First-principles data

## L10 AuCu in P4/mmm
MACE-MPA-0 (machine-learned potential) results
remark: without LO-TO splitting
highest Γ-point phonon frequency: 186 cm^-1

## CsI in Fm-3m
DFT-PBEsol results
remark: without LO-TO splitting
highest Γ-point phonon frequency: 62 cm^-1
experimental value: CsI (Pm-3m): highest zone-centre phonon = 63.71 cm⁻¹ (measured phonon dispersion)

## BePd2 in No. 139
PET-OMAD-S (machine-learned potential) results
remark: without LO-TO splitting
highest Γ-point phonon frequency: 450 cm^-1

## Ag2CuIn in P-6m2
DFT-PBEsol results
remark: without LO-TO splitting
highest Γ-point phonon frequency: 201 cm^-1

## AuCu3-type ScIn3, cell parameters taken from YIn3
DFT-PBEsol results
remark: without LO-TO splitting
highest Γ-point phonon frequency: 163 cm^-1

## Ti2HfCN2 in I4mm
SevenNet-l3i5 (machine-learned potential) results
remark: without LO-TO splitting
highest Γ-point phonon frequency: 657 cm^-1

## D022 TiAl3 in No. 139
DFT (LDA) results
remark: without LO-TO splitting
highest Γ-point phonon frequency: 358 cm^-1

## wurtzite ZnO, uniaxial strain ε = +2.25% along [0001]
DFT-PBEsol results
remark: without LO-TO splitting
highest Γ-point phonon frequency: 533 cm^-1
experimental value: ZnO (P63mc): highest zone-centre phonon = 552 cm⁻¹ (the silent B1 mode, at 10 K, by inelastic neutron scattering, on a single crystal)

## theta-Al2Cu in I4/mcm, at 1.5 GPa
DFT-PBEsol results
remark: without LO-TO splitting
highest Γ-point phonon frequency: 333 cm^-1

## half-Heusler LiCdP in No. 216
WC results
remark: without LO-TO splitting
highest Γ-point phonon frequency: 297 cm^-1

## rock salt CaS in No. 225, at a pressure of 2 GPa
DFT-PBEsol results
remark: without LO-TO splitting
highest Γ-point phonon frequency: 246 cm^-1
experimental value: CaS (Fm-3m) at ambient pressure: highest zone-centre phonon = 229 cm⁻¹ (single crystal, infrared reflection)

## SrMg2As2 in No. 164
DFT-PBEsol results
remark: without LO-TO splitting
highest Γ-point phonon frequency: 266 cm^-1

## cubic BaF2, at a pressure of 12 GPa
DFT-PBEsol results
remark: without LO-TO splitting
highest Γ-point phonon frequency: 304 cm^-1
experimental value: BaF2 (fluorite, Fm-3m) at ambient pressure: highest zone-centre phonon = 240.9 cm⁻¹ (single crystal, 300 K, Raman spectroscopy)

## LiAsH6 in No. 148
PET-MAD-S 1.6+D3(BJ) (machine-learned potential) results
remark: without LO-TO splitting
highest Γ-point phonon frequency: 1895 cm^-1

## SiO2 in No. 9
DFT-PBEsol results
remark: without LO-TO splitting
highest Γ-point phonon frequency: 1231 cm^-1
experimental value: SiO2 (rutile (stishovite), P42/mnm): highest zone-centre phonon = 967 cm⁻¹ (Raman scattering)

## silver subfluoride (Ag2F) in No. 164, uniaxial strain ε = -1% along [1-100]
DFT-PBEsol results
remark: without LO-TO splitting
highest Γ-point phonon frequency: 258 cm^-1

## InAl2NAs2 in No. 119
DFT-PBEsol results
remark: without LO-TO splitting
highest Γ-point phonon frequency: 433 cm^-1

## L12 TaCo3 in No. 221
DFT-PBEsol results
remark: without LO-TO splitting
highest Γ-point phonon frequency: 267 cm^-1

## BN in No. 216, biaxially strained by -4.5% in the (001) plane, cell otherwise fixed
GFN1-xTB (tight binding) results
remark: without LO-TO splitting
highest Γ-point phonon frequency: 1125 cm^-1
experimental value: unstrained BN (zinc blende, F-43m): highest zone-centre phonon = 1055 cm⁻¹ (UV Raman)

## SrMg2N2 in P-3m1
DFT-PBEsol results
remark: without LO-TO splitting
highest Γ-point phonon frequency: 487 cm^-1

## YLi2B2C in No. 139
PET-OMat-S (machine-learned potential) results
remark: without LO-TO splitting
highest Γ-point phonon frequency: 1373 cm^-1

## wurtzite ZnS in P63mc
DFT-PBEsol results
remark: without LO-TO splitting
highest Γ-point phonon frequency: 337 cm^-1
experimental value: ZnS (F-43m): highest zone-centre phonon = 277.5 cm⁻¹ (16 K, Raman scattering)

## zinc-blende InP in F-43m, at 6 GPa
PET-OMAD-S (machine-learned potential) results
remark: without LO-TO splitting
highest Γ-point phonon frequency: 328 cm^-1
experimental value: InP (zinc blende (B3), F-43m) at ambient pressure: highest zone-centre phonon = 306.9 cm⁻¹ (confocal micro-Raman)

## CoCuGa2 in Fm-3m, on the lattice of CoCuAl2
PET-OMat-S (machine-learned potential) results
remark: without LO-TO splitting
highest Γ-point phonon frequency: 205 cm^-1

## NbRuPtIr in No. 99
DFT-PBEsol results
remark: without LO-TO splitting
highest Γ-point phonon frequency: 230 cm^-1

## WPtSi in F-43m
DFT-r2SCAN results
remark: without LO-TO splitting
highest Γ-point phonon frequency: 251 cm^-1

## alpha-Sn in No. 227, at a pressure of 6 GPa
DFT-r2SCAN results
remark: without LO-TO splitting
highest Γ-point phonon frequency: 216 cm^-1
experimental value: Sn (alpha (diamond cubic), Fd-3m): highest zone-centre phonon = 196.7 cm⁻¹ (film, 300 K, Raman mapping)

## ordered AlP0.5As0.5 in No. 156, (11-20)-plane biaxial strain: +2.4%
DFT-PBEsol results
remark: without LO-TO splitting
highest Γ-point phonon frequency: 397 cm^-1

## TiSiC2 in No. 115
DFT-PBEsol results
remark: without LO-TO splitting
highest Γ-point phonon frequency: 762 cm^-1

## B1 SrS
PET-OMAD-S (machine-learned potential) results
remark: without LO-TO splitting
highest Γ-point phonon frequency: 183 cm^-1
experimental value: zone-centre TO phonon = 194 cm⁻¹ (NaCl type)

## AlB2-type TiB2 in No. 191, biaxially strained by +2% in the (0001) plane, cell otherwise fixed
DFT-PBEsol results
remark: without LO-TO splitting
highest Γ-point phonon frequency: 820 cm^-1

## Heusler ScNi2Sn in Fm-3m
DFT-PBEsol results
remark: without LO-TO splitting
highest Γ-point phonon frequency: 248 cm^-1